DFT results

At the r²SCAN+D3(BJ) level, a sheet of WSSe (P-3m1) (3 layers) (remark: doubtful) shows an EA of 4.24 eV.

According to rSCAN, Sb substituting for S (SbS) (site 2 of 3) in PtSeS (P3m1, no. 156) (dopant: Sb, 16.7%) has a near-Fermi-level density of states (DOS, window half-width ≈ 0.4 eV) of 0.188 states/eV per atom.

At the WC level, a (010) slab of CoCuGeSi (Pmn2$_{1}$, no. 31) (11.3 Å thick film) shows a near-Fermi-level density of states (DOS, window half-width ≈ 0.2 eV) of 0.615 states/eV per atom.

According to PBE, a (10-10)-oriented film of MnZnTe$_{2}$ (thickness t ≈ 11 Å) has a net spin moment of 1.20 μB/atom.

According to PW91, a neutral Pb vacancy (site 2 of 2) in Pb4SnS2Se3 (C2/m) (30-atom cell) has a calculated width of the largest electronic gap close to E$_{F}$ of 0.490 eV and a calculated HOMO-LUMO gap of 0.000 eV.

At the EAM (force field) level, a (110) slab of L10 NiCu (7.0 Å thick film) shows a surface energy of 2.67 J m-2.

According to LDA, a (11-20) slab of Ge$_{3}$Si (R3m, no. 160) (9.8 Å slab, dangling bonds saturated with H) has an E$_{vac}$ − E$_{VBM}$ of 4.53 eV.

According to LDA, a (100) slab of HfWO$_{4}$ (P-1, no. 2) (5.0 Å thick film) has an EA of 3.24 eV.

At the MACE-MPA-0 (machine-learned potential) level, IrNiSi2 (Pmc21) (remark: without LO-TO splitting) shows an ω$_{max}$(Γ) of 403 cm-1.

At the GFN1-xTB (tight binding) level, zinc blende SiGe shows an arithmetic mean of the Voigt and Reuss shear moduli of 39.19 GPa, a Hill-averaged Young's modulus of 100.4 GPa, a mixing energy relative to Si and Ge in the Fd-3m structure of -50.24 meV/atom, a Poisson's ratio (Hill) of 0.281, a polycrystalline longitudinal sound velocity of 5.965 km s⁻¹ and a transverse sound velocity v$_{t}$ of the polycrystalline aggregate of 3.293 km s⁻¹.

At the PBEsol level, a neutral Pb vacancy in MgPb2S2Se (C2/m) (30-atom cell) shows a calculated width of the largest electronic gap close to E$_{F}$ of 0.680 eV and a calculated HOMO-LUMO gap of 0.000 eV.

According to HSE06, Se substituting for Br in KBr (R-3m) (under -2.4% of biaxial strain in the (111) plane, 1 in 16) has a calculated width of the largest electronic gap close to E$_{F}$ of 2.807 eV, a calculated HOMO-LUMO gap of 1.614 eV, a total spin magnetic moment of the cell of 1 μ_B and a highest spin magnetic moment among all atomic sites of 0.516 μ_B. As measured, undoped KBr (phase not stated) has a band gap of 7.4 eV (from Wannier series limit, n=1 and 2 lines, optical exciton series).

At the PBE level, a neutral Al-site vacancy (VAl) in Al$_{4}$P$_{2}$AsSb (P-42m, no. 111) (cell size N$_{atoms}$ = 32) shows an average displacement of first-nearest-neighbor atoms away from the defect site of -0.232 Å and a max. displacement of host atoms of 0.736 Å.

At the rVV10 level, marcasite-type ruthenium diantimonide (Pnnm, no. 58) (remark: doubtful: it includes the strain energy of another functional's geometry) shows a heat of formation of -0.13 eV per atom. Experiment gives it a formation enthalpy of -50.4 kJ/mol, or -0.174 eV per atom (give or take 0.016, by direct synthesis calorimetry).

According to LDA, the (100) surface of TaRe (Cmmm) (11.0 Å film) has an average nearest-neighbor distance of 2.630 Å, a distance between the top and bottom atomic planes of the slab of 9.364 Å and a minimum distance between any two atoms of 2.550 Å.

According to rev-vdW-DF2, I substituting for S (IS) (site 1 of 3) in Pt$_{4}$S$_{3}$Se$_{5}$ (P3m1, no. 156) (1 out of 9) has a near-Fermi-level density of states (DOS, window half-width ≈ 0.4 eV) of 0.314 states/eV per atom.

At the PBEsol level, Pb$_{3}$STe$_{2}$ (Fmmm, no. 69) shows a cell volume per atom of 31.0 A^3/atom.

At the PET-OMat-S (machine-learned potential) level, PbGe$_{5}$ (C2/m, no. 12) shows a bulk elastic modulus of 46 GPa.

According to RPBE, Ti (P6/mmm) has a near-Fermi-level density of states (DOS, window half-width ≈ 0.2 eV) of 0.982 states/eV per atom and an avg. Fermi velocity v$_{F}$ of 2.035 10⁵ m/s.

At the MACE-MPA-0 (machine-learned potential) level, a neutral Al-site vacancy (VAl) (3-fold site) in La$_{3}$Al$_{3}$N$_{2}$O$_{6}$ (Cm, no. 8) (relative to the pure elements, supercell of 28 atoms) shows a formation energy of 6.71 eV.

According to PBEsol, S substituting for P (SP) in molybdenum monophosphide (P3m1, no. 156) (1 out of 18) has an a-axis lattice constant of 3.212 Å, a unit cell dimension c of 3.170 Å, a ⟨d$_{NN}$⟩ (dopant site, 6-fold coordination) of 2.434 Å and a relative change in mean atomic volume of -0.017 %.

According to TPSS, rutile tin(IV) oxide (P4$_{2}$/mnm, no. 136) has a calculated smallest direct gap of 1.171 eV. In the lab, it shows a band gap of 3.5 eV (approximate).

According to MACE-MPA-0 (machine-learned potential), Mg$_{2}$GeZnO$_{4}$ (P2/m, no. 10) has a heat of formation of -1.89 eV per atom.

At the PBE level, a (10-10) slab of epsilon-titanium(II) oxide (7.1 Å thick film) shows a near-Fermi-level density of states (DOS, window half-width ≈ 0.2 eV) of 0.699 states/eV per atom.

At the EAM (force field) level, the (110) surface of Fe5Co2Ni3 (P2/m) (8.5 Å film) shows a surface energy of 1.86 J m-2.

At the revPBE level, In$_{2}$AlP$_{2}$As (Cm, no. 8) shows a calculated bandgap of 0.72 eV.

At the PBE level, B$_{4}$SbP$_{3}$ (P-43m, no. 215) shows a mixing energy relative to BSb and BP in the F-43m structure of 121.6 meV/atom.

According to PET-OMat-S (machine-learned potential), the (11-20) surface of Si2CGe (P3m1) (7.0 Å film) has a surface energy of 0.84 J m-2.

At the PBEsol level, a neutral vanadium-on-Ti antisite in TiVO$_{4}$ (P-42$_{1}$m, no. 113) (relative to the pure elements, supercell of 24 atoms) shows a formation energy of 1.94 eV.

According to r2SCAN, a (110) slab of WMo$_{4}$ (I4/m, no. 87) (14.8 Å thick film) has a near-Fermi-level density of states (DOS, window half-width ≈ 0.2 eV) of 0.681 states/eV per atom.

According to r2SCAN, TiCoNiSi$_{6}$ (Cm, no. 8) has a near-Fermi-level density of states (DOS, window half-width ≈ 0.4 eV) of 0.277 states/eV per atom.

At the r2SCAN level, a (001) slab of MoCo$_{2}$B$_{4}$ (Immm, no. 71) (18.6 Å thick film) shows a vacuum work function of 5.04 eV.